Computed values

We ran r2SCAN+rVV10 on hexagonal delafossite YCuO2 (-1% biaxial strain in the (0001) plane) and found that its calculated smallest direct gap is 2.996 eV.
We ran revTPSS on chalcopyrite CdGeP2 (I-42d) (+1% biaxial strain in the (001) plane) and found that its calculated smallest direct gap is 0.912 eV. In the lab, unstrained CdGeP2 (chalcopyrite, I-42d) shows a band gap of 1.72 eV (298 K, direct).
We ran evGW@r2SCAN on SrCu2SiSSe3 (P1) and found that its calculated smallest direct gap is 2.363 eV.
We ran LDA on RaAuSeF (P4/nmm) (remark: doubtful: the gap is so narrow that the bands may be crossed or inverted) and found that its calculated smallest direct gap is 0.041 eV.
We ran HSE06 on Li4IClBr2 (I-4) and found that its calculated smallest direct gap is 5.699 eV.
We ran PBEsol+D4 on CsHF (C2/m) and found that its calculated smallest direct gap is 5.651 eV.
We ran r2SCAN on B3 BeSe (-2.4% biaxial strain in the (111) plane) and found that its calculated smallest direct gap is 4.858 eV. Experimentally, unstrained BeSe (zincblende, F-43m) has a smallest direct gap of 5.5 eV (direct gap at zone centre).
We ran B1WC on CdHg3Zn4Te8 (P3m1) and found that its calculated smallest direct gap is 0.779 eV.
We ran DD-RSH-CAM+SOC on NaLi2BiI6 (R3) and found that its calculated smallest direct gap is 3.024 eV.
We ran HSE06 on MgZnTe2 (P-4m2) and found that its calculated smallest direct gap is 2.609 eV.
We ran HSE12 on SiBiSe3 (R-3) and found that its calculated smallest direct gap is 1.524 eV.
We ran r2SCAN+D4 on Sr2OBrI (C2/m) and found that its calculated smallest direct gap is 4.136 eV.
When BaYSe2F (P4/mmm) is calculated with GLLB-SC, the calculated smallest direct gap is 3.609 eV.
We ran LC-ωPBE on ZrMo2O8 (C2/c) (-1.5% uniaxial strain along [001]) and found that its calculated smallest direct gap is 9.970 eV.
We ran HISS on Na2AuH5 (I4mm) and found that its calculated smallest direct gap is 3.057 eV.
When RhGaS (Pmn21) (+2% uniaxial strain along [010]) is calculated with r2SCAN, the calculated smallest direct gap is 0.660 eV.
When CdHgZn3Te5 (R3m) is calculated with rev-vdW-DF2+U, the calculated smallest direct gap is 0.349 eV.
We ran TASK on Lu2CrO6 (I-42m) (+3% shear strain between [110] and [001]) and found that its calculated smallest direct gap is 2.743 eV.
We ran HISS on Cs2KRbAu4Se4 (Imm2) and found that its calculated smallest direct gap is 3.161 eV.
We ran PBEsol on Hf2ZrGeO8 (C222) and found that its calculated smallest direct gap is 3.915 eV.
When Na2ThP2 (P-3m1) is calculated with r2SCAN, the calculated smallest direct gap is 1.956 eV.
When kesterite Cu2ZnSnSe4 (I-4) (+1% biaxial strain in the (100) plane, other dimensions held) is calculated with B3LYP, the calculated smallest direct gap is 1.001 eV. Measurements on unstrained Cu2ZnSnSe4 (I-4) find a band gap of 1.0 eV.
When MgCa2S3 (Immm) is calculated with LDA, the calculated smallest direct gap is 3.225 eV.
We ran HSE12 on Ge2Sn4Se5Te (P3m1) (-1.5% biaxial strain in the (11-20) plane, other dimensions held) and found that its calculated smallest direct gap is 0.472 eV.